First-principles data

## Zn2PbSiAs4 in #82
hybrid DFT (HSE06) results
theoretical least direct gap: 0.68 eV

## AuIn3O6 in P-1
hybrid DFT (HSE06) results
theoretical least direct gap: 2.94 eV

## strontium aluminate (SrAl2O4) in #14
hybrid DFT (HSE06) results
theoretical least direct gap: 6.16 eV
theoretical band gap with spin-orbit coupling: 6.16 eV
experiment: SrAl2O4 (P21): optical gap = 6.5 eV (onset of fundamental absorption in VUV spectra)

## beta-Li3TaO4 in C2/c
hybrid DFT (HSE06) results
theoretical least direct gap: 6.38 eV
theoretical band gap with spin-orbit coupling: 6.26 eV
density: 5.92 g/cm³
energy above competing phases: -21 meV/atom
experiment: smallest direct gap = 4.85 eV (diffuse reflectance)

## Sr3Co(CN)3 in #176
hybrid DFT (HSE06) results
theoretical least direct gap: 2.03 eV

## stannite silver zinc tin sulfide
hybrid DFT (HSE06) results
theoretical least direct gap: 1.34 eV
theoretical band gap with spin-orbit coupling: 1.33 eV

## AgHg2InTe4 in I-42m
HSE06+D3 results
theoretical least direct gap: 0.58 eV
theoretical band gap with spin-orbit coupling: 0.31 eV
density: 7.16 g/cm³
energy above competing phases: 5 meV/atom

## AuSbF6 in #2
PBE0 results
theoretical least direct gap: 4.00 eV
density: 4.32 g/cm³
energy above competing phases: 20 meV/atom

## potassium tetraamidozincate (K2Zn(NH2)4) in #2
hybrid DFT (HSE06) results
theoretical least direct gap: 3.63 eV

## Cu4HfTe4 in #215
hybrid DFT (HSE06) results
theoretical least direct gap: 2.33 eV

## La4Ti5Si4O22 in C2/m
hybrid DFT (HSE06) results
theoretical least direct gap: 1.34 eV
density: 4.92 g/cm³
energy above competing phases: -4 meV/atom

## Al2(CN2)3 in #167
hybrid DFT (HSE06) results
theoretical least direct gap: 4.21 eV

## Nb9O21(AsO4) in #5
DFT (r2SCAN) results
theoretical least direct gap: 2.87 eV

## Al4As2O9 in #55
hybrid DFT (HSE06) results
theoretical least direct gap: 5.30 eV
theoretical band gap with spin-orbit coupling: 5.23 eV

## Mg2OSe in #59
hybrid DFT (HSE06) results
theoretical least direct gap: 3.62 eV
density: 3.96 g/cm³
energy above competing phases: 67 meV/atom

## Mg3Hg2Se5 in C2
hybrid DFT (HSE06) results
theoretical least direct gap: 1.99 eV

## TlLuTe2 in R-3m
r2SCAN+rVV10 results
theoretical least direct gap: 1.78 eV

## Ba2Ag2HfSe5 in C2/m
hybrid DFT (HSE06) results
theoretical least direct gap: 1.28 eV

## Ca4SbAsO in #107
hybrid DFT (HSE06) results
theoretical least direct gap: 2.05 eV
theoretical band gap with spin-orbit coupling: 1.66 eV

## Sr6CdZr(BO3)6 in #148
hybrid DFT (HSE06) results
theoretical least direct gap: 5.86 eV
density: 4.39 g/cm³
energy above competing phases: 4 meV/atom

## SrCa2CdO4 in #65
HSEsol results
theoretical least direct gap: 4.69 eV
density: 5.13 g/cm³
energy above competing phases: 31 meV/atom

## BiRhTe in #198
hybrid DFT (HSE06) results
theoretical least direct gap: 0.63 eV

## Ag2GeTe2Se in #36
hybrid DFT (HSE06) results
theoretical least direct gap: 0.69 eV

## Ag2CdGeTe2Se2 in C2
hybrid DFT (HSE06) results
theoretical least direct gap: 0.80 eV
theoretical band gap with spin-orbit coupling: 0.63 eV

## Gd2Zr2O7 in Fd-3m
r2SCANh results
theoretical least direct gap: 4.54 eV
density: 6.87 g/cm³
energy above competing phases: 15 meV/atom

## Mg2Si2AsP3 in C2
hybrid DFT (HSE06) results
theoretical least direct gap: 1.93 eV

## GaSbO3 in #54
hybrid DFT (HSE06) results
theoretical least direct gap: 2.71 eV
theoretical band gap with spin-orbit coupling: 2.70 eV
density: 5.90 g/cm³
energy above competing phases: 67 meV/atom

## NaFeW2O8 in P2/c
r2SCAN+U results
theoretical least direct gap: 2.77 eV
experiment: band gap = 2.3 eV (powder, optical)

## Li2SrBr4 in #62
DFT (r2SCAN) results
theoretical least direct gap: 4.85 eV
theoretical band gap with spin-orbit coupling: 4.74 eV

## TmRhO3 in Pnma
hybrid DFT (HSE06) results
remark: 4f levels left out
theoretical least direct gap: 2.81 eV
theoretical band gap with spin-orbit coupling: 2.79 eV

## InSbSe in #6
hybrid DFT (HSE06) results
theoretical least direct gap: 1.67 eV

## chalcopyrite ZnGeAs2 in I-42d
hybrid DFT (HSE06) results
theoretical least direct gap: 1.04 eV
theoretical band gap with spin-orbit coupling: 0.95 eV
experiment: band gap = 1.15 eV, band gap = 1.15 eV